DFT results

Calculations on NbRuBi (F-43m) with r2SCANh yield a calculated band gap of 1.2 eV.
Calculations on AgBeAs (P6_3/mmc) with BEEF-vdW yield a ΔEf of 0.1 eV/atom.
Calculations on Ti3In (P4/mmm) with DFT (r2SCAN) yield a ρλ perpendicular to the c-axis of 11.07 10⁻¹⁶ Ω m² and a ρλ along the c-axis of 20.16 10⁻¹⁶ Ω m².
Calculations on Mo3Ru (Immm) with DFT (LDA) yield a density of states within about 0.2 eV of the Fermi energy of 0.925 states/eV per atom and an average Fermi velocity of 4.271 10⁵ m/s.
Calculations on aluminium monoxycarbide (P-4m2) with DFT (LDA) yield a conduction-band effective mass of 0.27 m_e.
With DFT (r2SCAN), we obtain for RbCO3 (R-3c) ((11-20) in-plane biaxial strain of -2.4%) a calculated band gap of 0.0 eV.
With DFT (LDA), we obtain for Sn2Sc2Se5 (P-3m1) (remark: without LO-TO splitting) a highest optical phonon frequency at Γ of 268 cm⁻¹.
With rVV10, we obtain for Na2ScO6I (R-3) (remark: without LO-TO splitting) a highest optical phonon frequency at Γ of 746 cm⁻¹.
Calculations on CdHg3S3Te (R3m) with WC yield a V/N of 28 Å³ per atom.
With DFT-PBEsol, we obtain for w-boron nitride (+1.2% [11-20] uniaxial strain) a V/N of 6 Å³ per atom. In experiments on unstrained BN (F-43m), the volume is 5.91 Å³/atom (diffraction).
Calculations on Nb3Ta2Mo2 (R-3m) with optB86b-vdW yield a calculated band gap of 0.0 eV.
Calculations on V2ZrS5Te (P3m1) (fixed V2MoS5Te cell) with r2SCAN+D3(BJ) yield a density of states within about 0.2 eV of the Fermi energy of 0.340 states/eV per atom, a near-EF spin polarization of -44.59 % and a largest local spin magnetic moment μ_spin of 0.938 μ_B.
With PET-OMat-S+D3(BJ) (machine-learned potential), we obtain for Ga4P3Sb (Amm2) (remark: without LO-TO splitting) a highest optical phonon frequency at Γ of 355 cm⁻¹.
With DFT (r2SCAN), we obtain for Cs3Li2I5 (Imm2) a calculated band gap of 4.4 eV.
With DFT-PBEsol, we obtain for Ga2Al3P3Sb2 (Imm2) (remark: without LO-TO splitting) a highest optical phonon frequency at Γ of 422 cm⁻¹.
Calculations on CoIrGe2 (Pmn2_1) with hybrid DFT (HSE06) (remark: doubtful: it relaxed to a cell whose proportions differ from the given one's by over 8%) yield a wavenumber of the lowest-lying optical phonon at the Brillouin zone centre (negative if imaginary) of 85.14 cm⁻¹.
With r2SCAN+SOC, we obtain for Ga2PSb (P3m1) a density of states within about 0.2 eV of the Fermi energy of 0.022 states/eV per atom.
With LAK, we obtain for LiAgIn2Se2S2 (C2) (remark: doubtful: it includes the strain energy of another functional's geometry) a ΔH_mix relative to LiAgIn2S4 (I-4) and LiAgIn2Se4 (I-4) of 4.672 meV per atom.
With BEEF-vdW, we obtain for Mg2AgZn2Hg (C2/m) ((001) in-plane biaxial strain of +1.5%) a calculated band gap of 0.0 eV.
Calculations on TiNbSi2 (Immm) (fixed TiVSi2 cell) with OFR2 yield a density of states within about 0.2 eV of the Fermi energy of 0.489 states/eV per atom and an average Fermi velocity of 5.465 10⁵ m/s.
Calculations on TaAg2Ga3 (P4mm) with SOGGA11 yield a V/N of 18 Å³ per atom.
With DFT (r2SCAN), we obtain for molybdenum mononitride (Pm-3m) a total EPC strength λ of 0.795 and a mean free path of electrons at 300 K of 5.737 nm.
Calculations on V4IBr7 (P3m1) with HSE06+D3(BJ) (remark: not the ground state) yield a magnetic moment per atom of 1.0 μ_B/atom.
With DFT (r2SCAN), we obtain for MgCdZn4Te6 (Pmm2) a reciprocal of the direction-averaged inverse hole effective mass of 0.288 m_e.